* C38-type manganese aluminum germanide: r2SCAN electronic density of states near the Fermi level (within about 0.2 eV) 0.326 states/eV per atom, spin polarization P close to the Fermi level 47.02 %, maximum local spin moment 2.599 μ_B [expt.: ordered moment = 1.4 μB (powder, for Mn, neutron diffraction)]